Simulation summary

Cr2Te2IBr (Pmm2) | r²SCAN+rVV10 | V/N: 28.2 Å3/atom
Y0.738La0.262OF (P4/nmm), random alloy | r2SCAN | V/N: 14.1 Å3/atom
C13H12Br2N4OPb (P-1) | r²SCAN+rVV10 | V/N: 11.3 Å3/atom
Sr2V0.467Rh0.533O4 (I4/mmm), randomly mixed alloy | r²SCAN+U | V/N: 13.4 Å3/atom
AgTi2 (I4/mmm) | r2SCAN | V/N: 17.1 Å3/atom
Y3GaO6 (Cmc21) | r2SCAN | V/N: 13.3 Å3/atom
Ni0.5Zn0.5WO4 (P2/c), randomly mixed alloy | r²SCAN+U | V/N: 10.8 Å3/atom
Sn5Sr3S12 (Ia-3d) | r²SCAN+rVV10 | V/N: 25.8 Å3/atom
OsCu2Br6 (R-3) | r²SCAN+rVV10 | V/N: 24.5 Å3/atom
Ge4SeS3 (P-1) | r²SCAN+rVV10 | V/N: 21.8 Å3/atom
Cu2CdSn0.333Ge0.667Se4 (I-42m), randomly mixed alloy | r2SCAN | V/N: 23.6 Å3/atom
Zr0.75Lu0.25Ge2 (Cmcm), randomly mixed alloy | r2SCAN | V/N: 18.6 Å3/atom
Sn0.485Ti0.515Se2 (P-3m1), randomly mixed alloy | r²SCAN+rVV10 | V/N: 24.5 Å3/atom
Fe0.5In0.5PO4 (Cmcm), randomly mixed alloy | r²SCAN+U | V/N: 11.5 Å3/atom
YN0.233S0.767 (Fm-3m), randomly mixed alloy | r2SCAN | V/N: 19.7 Å3/atom
Ge2SeS (P21/m) | r²SCAN+rVV10 | V/N: 22.4 Å3/atom
Co2Fe0.75Mn0.25Al (Fm-3m), randomly mixed alloy | r2SCAN | V/N: 11.3 Å3/atom
NiSr4O6 (R-3c) | r²SCAN+U | V/N: 14.2 Å3/atom
FeSrTeO6 (C2) | r2SCAN | V/N: 13.7 Å3/atom
Ba0.233Sr0.767S3 (P-421m), randomly mixed alloy | r²SCAN+rVV10 | V/N: 22.7 Å3/atom
cinnabar-type mercury(II) oxide | r²SCAN+rVV10 | V/N: 16.0 Å3/atom; vs expt.: HgO (Imm2): volume = 16.13 Å³/atom (diffraction)
silicon-I | r2SCAN | V/N: 20.2 Å3/atom; vs expt.: volume = 20.02 Å³/atom (diffraction)
barium hexafluoronickelate(IV) (BaNiF6) (R-3m) | r2SCAN | V/N: 13.5 Å3/atom
delafossite CrPdO2 | r2SCAN | V/N: 11.2 Å3/atom
weberite-type NbLa3O7 (Pnma) | r2SCAN | V/N: 15.1 Å3/atom; vs expt.: volume = 14.94 Å³/atom (diffraction)
Sc0.5Zr0.5Si (Cmcm), randomly mixed alloy | r2SCAN | V/N: 17.8 Å3/atom
Sn0.929Hf0.071O2 (P42/mnm), random alloy | r2SCAN | V/N: 12.1 Å3/atom
BiHf (Pmmn) | r²SCAN+rVV10 | V/N: 26.9 Å3/atom
TlNb2PS10 (Pc) | r²SCAN+rVV10 | V/N: 22.8 Å3/atom
Zn0.75Pt0.25O (P63mc), randomly mixed alloy | r2SCAN (remark: The cell didn't keep the structure that is given, since its atoms moved up to 1.2 Å from their sites, so its values are those of a distorted form) | V/N: 12.2 Å3/atom
Ba2Y0.25Tm0.75RuO6 (Fm-3m), random alloy | r2SCAN | V/N: 14.3 Å3/atom
luzonite-type GaIn3As4 (P-43m) | r²SCAN+rVV10 | V/N: 26.6 Å3/atom